crystal  space group  system  functional  remark  ΔH$_f$ [eV/atom]  experiment
HInO$_2$  Pmn2$_1$  -  PBEsol  doubtful: it includes the strain energy of another functional's geometry  -1.48  -
monoclinic Cu$_2$SnS$_3$  -  -  LDA  -  -0.44  formation enthalpy = -263.8 kJ/mol (powder, measured enthalpy of 2CuS + SnS reaction)
GaAlPSb  P3m1  -  PET-OMat-S (machine-learned potential)  -  -0.22  -
AlSiGeTaO$_8$  I-4m2  -  LDA  -  -2.87  -
sodium silver indium sulfide Na$_2$AgIn$_3$S$_6$  C2/m  -  LDA  doubtful: it includes the strain energy of another functional's geometry  -0.82  -
lead bismuth telluride PbBi$_2$Te$_4$  R3m  -  PET-MAD-S 1.6 (machine-learned potential)  doubtful: it includes the strain energy of another functional's geometry  -0.32  PbBi2Te4 (R-3m): formation enthalpy = -168.5 kJ/mol, or -0.2495 eV/atom (298 K)
hafnium titanium zirconium oxide HfTiZr$_2$O$_8$  P-1  -  PBE  -  -3.29  -
ZnCd$_2$Hg$_3$S$_3$Te$_3$  Cm  -  PET-OMat-S (machine-learned potential)  -  -0.31  -
defect chalcopyrite ZnGa$_2$Se$_4$  -  -  MACE-MPA-0 (machine-learned potential)  -  -0.66  -
Ba2SeSO6  Pm  -  MACE-MPA-0+D3(BJ) (machine-learned potential)  -  -2.29  -
calcium lead titanium oxide Ca$_2$PbTiO$_6$  I4/m  -  PBEsol  -  -2.44  -
hafnium zirconium titanium sulfide HfZr$_2$TiS$_8$  -  2D sheet  r²SCAN  -  -1.71  -